{"formula": "rhombohedral Pb3SnSTe3", "sg": "No. 160", "case": "ε_[0001] = -2%, uniaxial", "xc": "r2SCAN", "volume [Å³ per atom]": 31.8}
{"formula": "orthorhombic Sc3InGaN5", "sg": "No. 44", "xc": "PET-OMAD-S (machine-learned potential)", "volume [Å³ per atom]": 11.1}
{"formula": "hexagonal CaAuAs", "sg": "No. 189", "xc": "PET-OMAD-S (machine-learned potential)", "volume [Å³ per atom]": 20.4}
{"formula": "monoclinic Pd2InAl2", "sg": "No. 12", "xc": "optPBE-vdW", "volume [Å³ per atom]": 18.1}
{"formula": "monoclinic Al2B4AsP3Sb2", "sg": "No. 8", "xc": "r2SCAN", "volume [Å³ per atom]": 17.2}
{"formula": "orthorhombic HgTa2O6", "sg": "No. 44", "xc": "LDA", "volume [Å³ per atom]": 12.7}
{"formula": "monoclinic InGa2BSb3P", "sg": "No. 8", "case": "+1% biaxial strain parallel to (010)", "xc": "r2SCAN+D3(BJ)-ATM", "volume [Å³ per atom]": 25.3}
{"formula": "MgTi2O4", "sg": "Fd-3m", "case": "+2% uniaxial strain along [001]", "xc": "HSE06", "volume [Å³ per atom]": 10.8}
{"formula": "tetragonal Ba4SbTe2Br", "sg": "No. 139", "xc": "LDA", "volume [Å³ per atom]": 39.8}
{"formula": "orthorhombic La3Cd2Sn2", "sg": "No. 71", "xc": "r2SCAN", "volume [Å³ per atom]": 31.1}
{"formula": "rock-salt CaO", "sg": "Fm-3m", "case": "at 12 GPa", "xc": "AFQMC", "volume [Å³ per atom]": 12.8, "measured": "CaO (Fm-3m) at ambient pressure: volume = 13.94 Å³/atom (298 K, diffraction)"}
{"formula": "orthorhombic tridymite (SiO2)", "sg": "No. 20", "case": "at p = 1.5 GPa", "xc": "LDA", "volume [Å³ per atom]": 12.4, "measured": "SiO2 (C2221) at ambient pressure: volume = 15.08 Å³/atom (diffraction)"}